BaSr3In5Ga3Ge15 (R3, #146) by HSE -> calculated minimum direct band gap 0.67 eV
W7Te12S14 (P3, #143) by HSE -> calculated minimum direct band gap 1.19 eV
HgWSe2 (P-6m2, #187) by r²SCAN+rVV10 -> calculated minimum direct band gap 0.90 eV
NiGe2O6 (P42/mnm) by HSE -> calculated minimum direct band gap 1.61 eV
NaBa2Cu3S5 (C2/m) by HSE -> calculated minimum direct band gap 2.06 eV, calculated band gap in the presence of spin-orbit coupling 1.56 eV
potassium dichloroiodate (Pnma, #62) by HSE -> calculated minimum direct band gap 3.38 eV
SrLaVO5 (P21/c, #14) by HSE -> calculated minimum direct band gap 4.57 eV
Pb2TeSe (R-3m, #166) by HSE -> calculated minimum direct band gap 0.94 eV [experiment: PbSe0.5Te0.5 (alloy, Fm-3m): band gap = 0.3 eV (300 K, optical gap)]
CrMnSi4 (P6222) by r²SCAN -> calculated minimum direct band gap 0.52 eV
Si7P8 (C2/m, #12) by HSE -> calculated minimum direct band gap 1.27 eV, density ρ 1.86 g/cm3, decomposition energy (negative if stable) 31 meV/atom
Al2GeO5 (Pnnm, #58) by HSE -> calculated minimum direct band gap 5.74 eV, density ρ 3.80 g/cm3, decomposition energy (negative if stable) 9 meV/atom
W2MoSe4S2 (R3m) by HSE06+D3 -> calculated minimum direct band gap 0.88 eV, density ρ 8.56 g/cm3, decomposition energy (negative if stable) 38 meV/atom